DFT results

- Co3Si4Ta2 in P-3m1: DFT-PBE (remark: doubtful: it includes the strain energy of another functional's geometry) E_f -0.29 eV per atom
- cubic boron nitride: DFT (LDA) E_f -1.85 eV per atom [expt.: formation enthalpy = -266.9 kJ/mol (powder, 298.15 K, fluorine bomb calorimetry)]
- ordered Cs0.5Rb0.5Cl in P4/mmm: SevenNet-l3i5+D3(BJ) (machine-learned potential) E_f -2.08 eV per atom
- BaSr2Mn10O17 in R-3m: PBE+U E_f -2.20 eV per atom
- RuFeCTe in Pmn21: DFT-PBEsol (remark: not the ground state) E_f 0.43 eV per atom
- AgCsO in I4/mmm, relaxed from I-4m2: DFT (LDA) E_f -0.89 eV per atom
- N3TiWZr in P3m1: DFT-PBEsol E_f -1.29 eV per atom
- GeO3Si in Amm2: DFT-r2SCAN E_f -2.02 eV per atom